Simulation summary

TaV2C2 (Immm) / GGA-PBEsol / DOS near EF (about ±0.2 eV) 0.479 states/eV per atom / isotropic shear modulus μ (Hill approximation) 137.2 GPa / aggregate Young's modulus Y (VRH) 346.6 GPa / Voigt-Reuss-Hill Poisson ratio ν_VRH 0.264 / aggregate compressional wave velocity VP 6.841 km/s / polycrystalline shear wave velocity 3.876 km/s
TlCu7O4 (C2/m) / SevenNet-l3i5 (machine-learned potential) (remark: doubtful: it relaxed to a cell whose proportions differ from the given one's by over 8%) / enthalpy of formation -0.45 eV per atom
Mg2Hg5STe6 (Cm) / PBE0-1/3 / theoretical electronic band gap 1.74 eV
MnFePt3Ni3 (C2/m) / PBEsol+DMFT / largest lasting magnetic moment of any d shell in the paramagnetic regime 3.743 μ_B / largest unscreened (instantaneous) d-shell local moment 3.877 μ_B
chalcostibite CuSbS2 / r²SCAN / mean atomic volume 20.9 Å3/atom; vs measured: volume 20.69 Å³/atom (diffraction)
Ca4ZnSe5 (R-3m) / r²SCAN / orientationally averaged effective hole mass (harmonic average) 0.474 m_0
MoIr2Co (Cmcm) / GGA-PBEsol / DOS near EF (about ±0.2 eV) 0.863 states/eV per atom
Ba4PtLi (C2/m) / r²SCAN / theoretical density 4.001 g/cm^3 / mean nearest-neighbour distance 3.190 Å / unit-cell parameter a 16.72 Å / length of lattice vector b 4.628 Å / unit-cell parameter c 9.119 Å / cell angle beta (conventional cell) 117.9 degrees